Mo₂CrVC₂N₂ [P3̄m1] was studied in MACE-MPA-0 (machine-learned potential), where its volume equals 9.5 Å3/atom.
In the lab, SbCl5 (P21/c) shows a volume of 27.27 Å³/atom (diffraction). SbCl5 [P21/c] was studied in rVV10, where its volume equals 27.0 Å3/atom.
Within DFT (r2SCAN), SrYLuF8 [C2/m] is found to have a volume of 12.9 Å3/atom.
ordered Mg₁.₅Zn₀.₅PbS₂Se [P1] (under biaxial strain of -1.5% in the (001) plane) was studied in PET-OMat-S (machine-learned potential), where its volume equals 26.8 Å3/atom.
ZrFeCo4 [F-43m] (-3.6% biaxial strain in the (001) plane) was studied in EAM (force field), where its volume equals 12.2 Å3/atom.
Co₈Ge [I4/mmm] was studied in PET-OMat-S (machine-learned potential), where its volume equals 11.1 Å3/atom.
Within MACE-MPA-0 (machine-learned potential), AlCoRhMn [F4̄3m] is found to have a volume of 12.9 Å3/atom.
VTaIn₆O₈ [Pmm2] (under biaxial strain of +1.6% in the (001) plane) was studied in hybrid DFT (HSE06), where its volume equals 20.1 Å3/atom.
Li₃Ag₅ [P4/mmm] (under biaxial strain of +0.5% in the (110) plane) was studied in PET-MAD-S 1.6 (machine-learned potential), where its volume equals 17.8 Å3/atom.
Y₄N₂STeSe [P1̄] (P1̄-ordered, unlike-pair fraction 60%) was studied in hybrid DFT (HSE06), where its volume equals 23.1 Å3/atom.
Within MACE-MPA-0+D3(BJ) (machine-learned potential), NbLu₃O₇ [Pnma] is found to have a volume of 12.7 Å3/atom.
Within DFT (PBEsol), HfVSb [I4/mmm] (+0.5% biaxial strain in the (110) plane) is found to have a volume of 18.9 Å3/atom.
Within DFT (PBEsol), ordered Zr₀.₂₅Hf₀.₇₅Si₀.₇₅Ge₀.₂₅ [Pm] is found to have a volume of 17.1 Å3/atom.
LiTaTe2 [P63/mmc] was studied in WC, where its volume equals 22.1 Å3/atom.
Within DFT (r2SCAN), ordered Mg₀.₄Zn₀.₆Se₀.₆Te₀.₄ [R3m] (at p = 1 GPa) is found to have a volume of 26.1 Å3/atom.
In the lab, RuSrO3 (Pnma) at ambient pressure shows a volume of 12.08 Å³/atom (diffraction). tetragonal RuSrO₃ [I4/mcm] (at p = 4.5 GPa) was studied in SevenNet-l3i5 (machine-learned potential), where its volume equals 12.2 Å3/atom.